DFT results

MgZnSi2As4 (I-4) / PET-OMat-S (machine-learned potential) (remark: without LO-TO splitting) / top zone-centre optical mode: 378 cm⁻¹
monoclinic CdZn3Te4 (Pm), same cell size and shape as MgZn3Te4 / DFT (PBEsol) (remark: without LO-TO splitting) / top zone-centre optical mode: 187 cm⁻¹
monoclinic SnTaNbO6 (Cm), +1% (001) biaxial strain / DFT (PBEsol) (remark: without LO-TO splitting) / top zone-centre optical mode: 805 cm⁻¹
monoclinic AgCuGa (Cc) / PET-OMat-S (machine-learned potential) (remark: without LO-TO splitting) / top zone-centre optical mode: 190 cm⁻¹
trigonal Ni2In3 (P-3m1) / PET-OMAD-S (machine-learned potential) (remark: without LO-TO splitting) / top zone-centre optical mode: 215 cm⁻¹
orthorhombic Ga2Al3P4As (Imm2), -2.4% (010) biaxial strain / DFT (PBEsol) (remark: without LO-TO splitting) / top zone-centre optical mode: 468 cm⁻¹
Sr2NiP (Amm2) / DFT (PBEsol) (remark: without LO-TO splitting) / top zone-centre optical mode: 332 cm⁻¹
layered perovskite distrontium titanate, +1.2% [110]/[001] shear strain / DFT (PBEsol) (remark: without LO-TO splitting) / top zone-centre optical mode: 558 cm⁻¹ [observed: unstrained Sr2TiO4 (I4/mmm): highest zone-centre phonon 578 cm⁻¹ (powder, Raman)]
ZnMnP (P4/nmm) / MACE-MPA-0 (machine-learned potential) (remark: without LO-TO splitting) / top zone-centre optical mode: 306 cm⁻¹
tetragonal VPd2Cu (P4/mmm) / vdW-DF3-opt1 (remark: without LO-TO splitting) / top zone-centre optical mode: 265 cm⁻¹
orthorhombic MgHgTe2 (Pmn2_1) / SevenNet-l3i5 (machine-learned potential) (remark: without LO-TO splitting) / top zone-centre optical mode: 205 cm⁻¹
trigonal vanadium(IV) telluride (P-3m1), +3.6% [1-100]/[0001] shear strain / DFT (LDA) (remark: without LO-TO splitting) / top zone-centre optical mode: 292 cm⁻¹
monoclinic Cd2HgZnTe4 (Cm) / DFT (r2SCAN) (remark: without LO-TO splitting) / top zone-centre optical mode: 170 cm⁻¹
Zn5Se4Te (I-4m2), -1% biaxial strain in the (100) plane / DFT (PBEsol) (remark: without LO-TO splitting) / top zone-centre optical mode: 235 cm⁻¹
cubic CrAl (Pm-3m) / SevenNet-l3i5 (machine-learned potential) (remark: not the ground state; without LO-TO splitting) / top zone-centre optical mode: 338 cm⁻¹
tetragonal Y3Pt2Zn (P4/mmm) / HISS (remark: without LO-TO splitting) / top zone-centre optical mode: 205 cm⁻¹
orthorhombic KNa2CaH5 (Immm) / PET-OMat-S (machine-learned potential) (remark: without LO-TO splitting) / top zone-centre optical mode: 1394 cm⁻¹
monoclinic In3Al3P5As (Cm) / DFT (r2SCAN) (remark: without LO-TO splitting) / top zone-centre optical mode: 436 cm⁻¹
monoclinic Fe2As2O7 (C2/m), same cell size and shape as Fe2P2O7 / PET-OMat-S (machine-learned potential) (remark: doubtful: it relaxed to a cell whose proportions differ from the given one's by over 8%; without LO-TO splitting) / top zone-centre optical mode: 1008 cm⁻¹
hexagonal SiGe (P-6m2) / DFT (PBEsol) (remark: without LO-TO splitting) / top zone-centre optical mode: 461 cm⁻¹ [observed: Si0.5Ge0.5 (diamond-type random alloy, Fd-3m): highest zone-centre phonon 490 cm⁻¹ (film, 300 K, Raman scattering)]
rhombohedral BAl4PSb4 (R3m) / DFT (PBEsol) (remark: without LO-TO splitting) / top zone-centre optical mode: 542 cm⁻¹
tetragonal Ga4NPSbAs (I-4) / DFT (PBEsol) (remark: without LO-TO splitting) / top zone-centre optical mode: 529 cm⁻¹
trigonal Zr2O (P-3m1) / DFT (LDA) (remark: without LO-TO splitting) / top zone-centre optical mode: 420 cm⁻¹
monoclinic Rb2I2BrCl (Cm), +1.12% [001]/[010] shear strain / DFT (PBEsol) (remark: without LO-TO splitting) / top zone-centre optical mode: 186 cm⁻¹
trigonal Hf2ZrCN2 (P3m1) / hybrid DFT (HSE06) (remark: without LO-TO splitting) / top zone-centre optical mode: 614 cm⁻¹
rhombohedral CsSr2O6I (R-3) / SevenNet-l3i5+D3(BJ) (machine-learned potential) (remark: without LO-TO splitting) / top zone-centre optical mode: 683 cm⁻¹
alpha-oxygen, under 1.5 GPa / r2SCAN+D3(BJ) (remark: without LO-TO splitting) / top zone-centre optical mode: 1620 cm⁻¹
tetragonal InAl2 (I4/mmm) / DFT (PBEsol) (remark: without LO-TO splitting) / top zone-centre optical mode: 266 cm⁻¹
Li2ZrO3 (Cmmm) / rigid-ion Morse (force field) (remark: without LO-TO splitting) / top zone-centre optical mode: 861 cm⁻¹
wurtzite indium monoarsenide (P6_3mc), -1.6% strain applied along the [0001] axis / PET-MAD-S 1.6+D3(BJ) (machine-learned potential) (remark: without LO-TO splitting) / top zone-centre optical mode: 215 cm⁻¹ [observed: InAs (P63mc): highest zone-centre phonon 217.2 cm⁻¹ (nanostructure, 78 K, Raman scattering)]
rhombohedral In5P2Sb3 (R3m) / PET-MAD-S 1.6 (machine-learned potential) (remark: without LO-TO splitting) / top zone-centre optical mode: 311 cm⁻¹
zinc-blende boron monophosphide, under uniaxial strain of +2% in the [110] direction, other dimensions fixed / BLYP (remark: without LO-TO splitting) / top zone-centre optical mode: 772 cm⁻¹ [observed: unstrained BP (zinc blende, F-43m): highest zone-centre phonon 794 cm⁻¹ (300 K, Raman scattering)]